DFT results

| crystal | space group | system | method | result | lab value |
|---|---|---|---|---|---|
| monoclinic Be2 Cd5 S8 Zn1 | C2, no. 5 | cell parameters taken from Be2Mg5ZnS8 | SG4 | calculated direct band gap 1.957 eV | - |
| Sr2AlNbO6 | P4/mmm | +2% uniaxial strain along [001], other dimensions held | HSE06 | calculated direct band gap 2.607 eV; elastic strain energy 3.754 meV/atom; longitudinal stress in uniaxial tension (+) or compression (−) 5.157 GPa | - |
| rhombohedral Ga3 In2 N5 | R3m, no. 160 | - | r²SCAN | calculated direct band gap 0.514 eV | Ga3 In2 N5 (alloy, P63mc): band gap = 2.05 eV (film, optical transmission) |
| tetragonal Br1 I1 K1 Rb1 | P4/mmm, no. 123 | - | LDA | calculated direct band gap 3.751 eV | - |
| SrHfO3 | R-3c | - | DD-RSH-CAM | calculated direct band gap 7.057 eV | SrHfO3 (Pnma): band gap = 6.1 eV (film, spectroscopic ellipsometry) |
| trigonal Bi2 O3 | P31c, no. 159 | - | r²SCAN | calculated direct band gap 2.052 eV | Bi2 O3 (β, tetragonal, P-421c): band gap = 2.58 eV |
| monoclinic C6H4ClNO | P21, no. 4 | (100) biaxial strain, ε∥ = +2%, ε⊥ = 0 | DD-r²SCANH | calculated direct band gap 3.635 eV | - |
| orthorhombic Br1 C1 N1 | Pmmn, no. 59 | -1.6% (010) biaxial strain | r²SCAN+D3(BJ) | calculated direct band gap 5.471 eV | - |
| C8H8Br4 | P21/c | +2.25% biaxial strain in the (001) plane | rVV10 | calculated direct band gap 2.935 eV | - |
| monoclinic Ge2 I6 Sr1 | C2/m, no. 12 | +2% (001) biaxial strain | evGW0@r²SCAN | calculated direct band gap 3.593 eV | - |
| cubic Hg3 S4 Sn1 | P-43m, no. 215 | -1% (001) biaxial strain | CAM-B3LYP+SOC | calculated direct band gap 4.099 eV | - |
| CsHS | P21/m | on the lattice of CsHSe | vdW-DF2 | calculated direct band gap 2.543 eV | - |
| monoclinic Mg1 Pb2 S4 Zn1 | Pm, no. 6 | - | PBEsol | calculated direct band gap 2.041 eV | - |
| orthorhombic Ca3 O1 Si1 | Imma, no. 74 | [010] axis strained uniaxially by -0.5% | Hartree-Fock | calculated direct band gap 5.291 eV | unstrained Ca3 O1 Si1 (Imma): band gap = 0.87 eV (powder, diffuse reflectance) |
| orthorhombic In2 O5 Pb2 | Immm, no. 71 | - | GW (G0W0 from HSE06) | calculated direct band gap 2.687 eV | - |
| cubic Ba1 Bi1 Hg1 Na1 | F-43m, no. 216 | +1% (111) biaxial strain | QSGW | calculated direct band gap 1.287 eV | - |